Computed values

Task: estimate the HSE result for Co2FePd [P4/nmm].
Answer: N(E) within ~0.2 eV of EF 0.354 states/eV per atom, spin polarization around the Fermi energy -43.47 % and highest spin magnetic moment among all atomic sites 3.163 Bohr magnetons

Task: estimate the GGA-PBEsol result for RbPrSe2 [R-3m] (at 0.5 GPa).
Answer: net magnetic moment μ 0.50 μB/atom

Q: What does PET-MAD-S 1.6 (machine-learned potential) give for LaRhGa4Si2 [P4/mmm] (remark: without LO-TO splitting)?
A: The maximum zone-center phonon frequency (no LO-TO splitting) is 476 1/cm.

Task: estimate the r²SCAN result for CdMoF6 [R-3].
Answer: net magnetic moment μ 0.25 μB/atom

Task: estimate the r²SCAN result for TaNb2N3 [Immm] (at 1.5 GPa).
Answer: N(E) within ~0.2 eV of EF 0.443 states/eV per atom

Task: estimate the r²SCAN result for MgPb3Se2Te2 [Cmm2].
Answer: calculated VBM–CBM gap 0.92 eV

Task: estimate the HSE result for CsAgAu2Se2 [C2/c].
Answer: ΔEf -0.58 eV atom⁻¹

Q: What does PET-OMat-S (machine-learned potential) give for GeC2As4 [Pn-3m]?
A: The ΔEf is 1.57 eV atom⁻¹.

Q: What does WC give for CrCo3Sb4 [P-3m1] (spins parallel)?
A: The net magnetic moment μ is 0.39 μB/atom.

Q: What does r²SCAN give for B2 AgCd (under biaxial strain of +0.75% in the (001) plane)?
A: The wavenumber of the lowest-lying optical phonon at the Brillouin zone centre (negative if imaginary) is 126.9 1/cm.

Q: What does v2-sregTM give for FeCo2Rh [C2/m]?
A: The N(E) within ~0.2 eV of EF is 0.856 states/eV per atom, the average Fermi velocity is 3.309 10⁵ m/s, the spin polarization around the Fermi energy is -44.62 % and the highest spin magnetic moment among all atomic sites is 2.674 Bohr magnetons.

Q: What does HISS give for TiRu6Ge6 [P6/mmm]?
A: The N(E) within ~0.4 eV of EF is 0.276 states/eV per atom, the spin polarization around the Fermi energy is -30.88 % and the highest spin magnetic moment among all atomic sites is 0.728 Bohr magnetons.

Q: What does r²SCAN give for ordered Mg0.4Zn0.6S0.8Se0.2 [I-4m2]?
A: The calculated VBM–CBM gap is 2.98 eV.

Q: What does SevenNet-0 (machine-learned potential) give for SrTl2Se2O8 [R-3m]?
A: The C44 is 2.98 GPa, the νH is 0.392, the longitudinal wave speed cL in a polycrystal is 1.798 km s⁻¹, the vt (polycrystal) is 0.757 km s⁻¹ and the Debye temperature from elastic constants is 97.06 K.

Task: estimate the r²SCAN result for BaRhRuSn2 [P4/nmm] (remark: doubtful: the k-mesh, or the interpolation on it, may be too coarse).
Answer: N(E) within ~0.2 eV of EF 0.684 states/eV per atom

Task: estimate the PBEsol+D3(BJ) result for InAl2GaSb3As [Pm] (remark: doubtful: it includes the strain energy of another functional's geometry).
Answer: ΔEf -0.05 eV atom⁻¹

Q: What does HSE give for MgCdZnHgTe4 [Pmm2] (+2% uniaxial strain along [010])?
A: The calculated VBM–CBM gap is 1.45 eV.

Task: estimate the OFR2 result for Hf5W2 [R-3m].
Answer: calculated VBM–CBM gap 0.00 eV

Task: estimate the GGA-PBEsol result for Ta3Ru3Ga2 [R3m].
Answer: volume per atom 15.0 Å³/atom

Task: estimate the DFT-LDA result for CdAl2Te4 [P-42m].
Answer: static dielectric constant κ 11.0

Task: estimate the WC result for Sr2Zn3Al [P-6m2] (remark: doubtful: it includes the strain energy of another functional's geometry).
Answer: ΔEf -0.19 eV atom⁻¹

Q: What does BEEF-vdW give for In2AsSb [Aem2]?
A: The calculated VBM–CBM gap is 0.00 eV.
In experiments on InAs0.50Sb0.50 (alloy, zinc blende, F-43m), the band gap is 0.11 eV (film, 5 K, magneto-infrared transmission).

Q: What does DFT-LDA give for ordered AgAlS0.5Te1.5 [Pc] (P1-type order, 42% pairs of dissimilar atoms) (remark: doubtful: it includes the strain energy of another functional's geometry)?
A: The total-energy difference E − E(ordered C2) is 11.10 meV/atom.

Task: estimate the rVV10 result for C5H10N10O2 [P-1] (P = 2 GPa) (remark: doubtful).
Answer: hole effective mass mh* harmonically averaged over directions 6.856 m_e